{"compound": "ordered Si0.5Ge0.25Sn0.25", "space_group": "P-6m2, hexagonal", "system": "-1.2% biaxial strain in the (0001) plane", "method": "GFN1-xTB (tight binding)", "atomic volume [Å3/atom]": 24.2}
{"compound": "rhombohedral antimony", "method": "PBE+D3(BJ)", "atomic volume [Å3/atom]": 29.8, "measured": "volume = 30.14 Å³/atom (diffraction)"}
{"compound": "trinickel boride (Ni3B)", "space_group": "Pnma, orthorhombic", "method": "LDA", "atomic volume [Å3/atom]": 8.9, "measured": "volume = 9.48 Å³/atom (293 K, diffraction)"}
{"compound": "A15 Nb3Pt", "space_group": "Pm-3n", "system": "at 2 GPa", "method": "PBEsol", "atomic volume [Å3/atom]": 16.7, "measured": "Nb3Pt (Pm-3n) at ambient pressure: volume = 17.16 Å³/atom (diffraction)"}
{"compound": "lithium tantalate (LiTaO3)", "space_group": "R-3c, rhombohedral", "method": "PBEsol", "atomic volume [Å3/atom]": 10.6, "measured": "LiTaO3 (R3c): volume = 10.56 Å³/atom (diffraction)"}
{"compound": "NaLiBa2Pd2H6", "space_group": "P-3m1", "method": "PET-OMat-S (machine-learned potential)", "atomic volume [Å3/atom]": 15.7}
{"compound": "RuFe3Si4", "space_group": "R3, rhombohedral", "system": "+0.5% biaxial strain in the (0001) plane", "method": "PET-OMat-S (machine-learned potential)", "atomic volume [Å3/atom]": 11.7}
{"compound": "NiFe", "space_group": "R-3m, rhombohedral", "method": "PBEsol", "atomic volume [Å3/atom]": 10.8, "measured": "NiFe (P4/mmm): volume = 11.49 Å³/atom (diffraction)"}
{"compound": "InCuO", "space_group": "P2/c", "system": "+3% uniaxial strain along [100]", "method": "MACE-MPA-0 (machine-learned potential)", "remark": "doubtful: it relaxed to a cell whose proportions differ from the given one's by over 8%", "atomic volume [Å3/atom]": 18.5}
{"compound": "K2Hf2O5", "space_group": "Pnna, orthorhombic", "system": "-1.5% biaxial strain in the (001) plane", "method": "PET-MAD-S 1.6 (machine-learned potential)", "atomic volume [Å3/atom]": 14.8}
{"compound": "ordered Ge0.5Si0.5O2", "space_group": "Cmmm, orthorhombic", "system": "+1.5% biaxial strain in the (001) plane", "method": "rigid-ion Morse (force field)", "atomic volume [Å3/atom]": 9.0}
{"compound": "HfWO4", "space_group": "Cmmm, orthorhombic", "system": "-1.5% biaxial strain in the (001) plane", "method": "r²SCAN", "atomic volume [Å3/atom]": 11.8}